Simulation summary

Crystal & Space group & System & Functional & Remark & Result & experiment \\
\hline
monoclinic ordered Ga$_{2.5}$Al$_{0.5}$N$_{2}$As & Cm, no. 8 & neutral As vacancy defect (Vac$_{\mathrm{As}}$) (next to 2 Al and 2 Ga), 36-atom cell & DFT-PBEsol & - & theoretical highest occupied to lowest unoccupied eigenvalue gap 0.000 eV & - \\
tetragonal YNi$_{2}$Sb$_{2}$ & P4/nmm, no. 129 & - & DFT-PBEsol & - & ΔH$_{f}$ -0.61 eV per atom & - \\
tetragonal Fe$_{5}$PtPd$_{3}$Ni & P4mm, no. 99 & (110)-oriented surface, 3.7 Å film & DFT-r2SCAN & - & electron work function 4.65 eV & - \\
rhombohedral AgTl$_{2}$I$_{3}$ & R$\bar{3}$, no. 148 & - & DFT-r2SCAN & - & unit-cell parameter a 10.62 Å; c lattice constant 19.96 Å & a = 10.443, c = 19.935 Å (diffraction) \\
tetragonal Pt$_{3}$Ag$_{5}$ & P4/mmm, no. 123 & (110)-oriented surface, 7.9 Å film & PET-OMAD-S (machine-learned potential) & - & surface formation energy 1.46 J/m2 & - \\
Cr2WMoN4 & P3m1 & - & DFT-PBEsol & - & D(E) averaged from about 0.4 eV below to about 0.4 eV above E$_{F}$ 0.598 states/eV per atom; shear modulus (VRH average) 234.7 GPa; modulus of elasticity (Hill average) 582.6 GPa; single-crystal elastic constant C11 655.2 GPa; single-crystal elastic constant C12 202.0 GPa; single-crystal elastic constant C13 216.1 GPa & - \\
tetragonal distrontium stannate (Sr$_{2}$SnO$_{4}$) & P4$_{2}$/ncm, no. 138 & Ba replacing Sr (Ba$_{\mathrm{Sr}}$), 1 in 8 & GAM & doubtful: it includes the strain energy of another functional's geometry & substitution energy E$_{sub}$ 0.19 eV & - \\
hexagonal ordered Cs$_{0.5}$Rb$_{0.5}$LaO$_{2}$ & P$\bar{6}$m2, no. 187 & (11$\bar{2}$0)-oriented surface, 9.3 Å film & HSEsol & - & theoretical bandgap 2.62 eV & - \\
orthorhombic InGa$_{6}$As$_{5}$Sb$_{2}$ & Imm2, no. 44 & neutral As vacancy defect (Vac$_{\mathrm{As}}$) (site 5 of 5), 28-atom cell, from the pure elements & DFT-r2SCAN & - & ΔE$_{f}$ 3.23 eV & - \\
monoclinic MnFe$_{3}$CoPd$_{2}$Ni & C2/m, no. 12 & - & DFT-PBEsol & - & B$_{0}$ 168 GPa & - \\
orthorhombic Ba$_{2}$CuO$_{3}$ & Immm, no. 71 & - & r2SCAN+D4 & - & D(E) averaged from about 0.4 eV below to about 0.4 eV above E$_{F}$ 0.124 states/eV per atom & - \\
cubic Y$_{6}$In$_{2}$N & Fm$\bar{3}$m, no. 225 & (111)-oriented surface, 22.1 Å film & PET-OMat-S (machine-learned potential) & - & surface formation energy 0.88 J/m2 & - \\